Within PBEsol, Cr2RhN in R3m (remark: without LO-TO splitting) is found to have a highest optical phonon frequency at Γ of 640 cm^-1.
Within r²SCAN, substitutional Zn on the Ga site (7-fold site) in Y3Cu2Ga7 in C2/m (1 out of 21) is found to have a mean density of states in a window of roughly ±0.4 eV centred on EF of 0.323 states/eV per atom.
Within TM, Pt4PdCu4 in I4/mmm (remark: doubtful: it includes the strain energy of another functional's geometry) is found to have a formation energy per atom of -0.08 eV per atom.
Within HSE06, BiSnO2Br in Fmm2 is found to have a formation energy per atom of -1.18 eV per atom.
rock-salt CaPo was studied in HSE06 (remark: doubtful: the differences between the cells may be largely numerical noise or rounding), where its bulk modulus B equals 33 GPa.
Within r²SCAN, RuCo4Cu4 in I4/mmm is found to have a mass density of 9.426 g/cm^3, an avg. NN distance rNN of 2.467 Å, a unit-cell parameter a of 7.579 Å, a unit-cell edge length c of 3.625 Å and an average distance from Co to its 12 nearest neighbors of 2.521 Å.
Within r²SCAN, VCr5Mo in P21/m is found to have a mean density of states in a window of roughly ±0.4 eV centred on EF of 0.600 states/eV per atom and an enthalpy of mixing ΔH_mix from the R-3m end members VMo6 and VCr6 of 42.29 meV/atom.
Within LDA, Sn substituting for Sb in NpSb in Fm-3m (1 in 16) is found to have a mean density of states in a window of roughly ±0.4 eV centred on EF of 3.757 states/eV per atom, a spin polarisation of the electronic states near the Fermi level of 93.60 %, a cell spin magnetic moment of 62.03 Bohr magnetons and a largest on-site spin moment of 3.575 Bohr magnetons.
A neutral Si vacancy in Nb2Ni3Si in P63/mmc (36-atom cell) was studied in r2SCAN+rVV10 (remark: doubtful: the average over energy may be far from the value at the Fermi level itself, and can even change the other way), where its mean density of states in a window of roughly ±0.4 eV centred on EF equals 1.167 states/eV per atom.
the SrRuGe3 (100) surface in I4mm (6.6 Å thick) was studied in MACE-MPA-0 (machine-learned potential), where its surface formation energy equals 0.82 J/m2.
Within r²SCAN, substitutional Si on the Al site (site 2 of 2) in NbPt12Al3 in P4/mmm (1 out of 6) is found to have a unit-cell parameter a of 3.917 Å, a unit-cell edge length c of 15.66 Å, a ⟨d⟩ from the doped site to its 12 NNs of 2.782 Å and an atomic volume change ΔΩ/Ω0 of 0.325 %.
Within HSE06, the CaNi2P4 (010) surface in Fddd (6.9 Å thick) is found to have a computed band gap of 0.00 eV.
the La2NSeF (010) surface in C2/m (8.1 Å thick) was studied in vdW-DF3-opt1, where its conduction band minimum below the vacuum level equals 2.41 eV.
Substitutional Hf on the Zr site in ZrNbRu2 in P4/mmm (1 out of 8) was studied in PBEsol, where its ΔE_sub equals -0.24 eV.
Within r2SCAN+SOC, substitutional Hf on the Ca site (9-fold site) in Ca3Ni2Ga3 in P21/m (1 out of 12) is found to have a mean density of states in a window of roughly ±0.4 eV centred on EF of 0.607 states/eV per atom.
Experimentally, LiIrGa2 (Fm-3m) has a = 6.004 Å (diffraction). Within r²SCAN, full-Heusler LiIrGa2 is found to have a unit-cell parameter a of 6.030 Å.
HfTi2Sb in Cmcm was studied in MS-PBEl, where its mean density of states in a window of roughly ±0.2 eV centred on EF equals 0.760 states/eV per atom.
Within HSE06, the Zr6InC (11-20) surface in R-3 (12.8 Å thick) (remark: doubtful: it includes the strain energy of another functional's geometry) is found to have a surface formation energy of 1.78 J/m2.
Rb3KGa4H4 in Pm was studied in LDA (remark: doubtful: it includes the strain energy of another functional's geometry), where its enthalpy of mixing ΔH_mix from the R-3m end members KGaH and RbGaH equals 1.657 meV/atom.
A neutral Au self-interstitial in K4AgAuP2 in C2/m (32-atom supercell, elemental reference states) was studied in r²SCAN (remark: doubtful), where its defect formation energy equals 1.53 eV.
Within r²SCAN, a neutral Sn antisite on the Hf site in HfPdSn in P63mc (calculated in a cell of 36 atoms) is found to have a mean radial shift ⟨Δr⟩ of the defect's first neighbours (negative if inward) of 0.025 Å and a displacement d_max of the most displaced host atom of 0.077 Å.
Within HSE06+BSE, BaGa2B2O7 in R32 is found to have an Eb^exc of the direct-exciton ground state of 1.395 eV, a spectral position of the lowest-energy bright exciton of 4.350 eV, a strong-absorption onset (α = 10 μm⁻¹) of 4.228 eV, a reflectance (589 nm) of 6.653 % and a n(589 nm) of 1.695.
Within PBEsol, substitutional Al on the Sn site (4-fold site) in MgIr2Sn2 in P2/c (1 out of 12) is found to have a mean density of states in a window of roughly ±0.4 eV centred on EF of 0.387 states/eV per atom.
the Ba2Au2Sn (100) surface in Immm (7.1 Å thick) was studied in r²SCAN, where its surface formation energy equals 0.60 J/m2.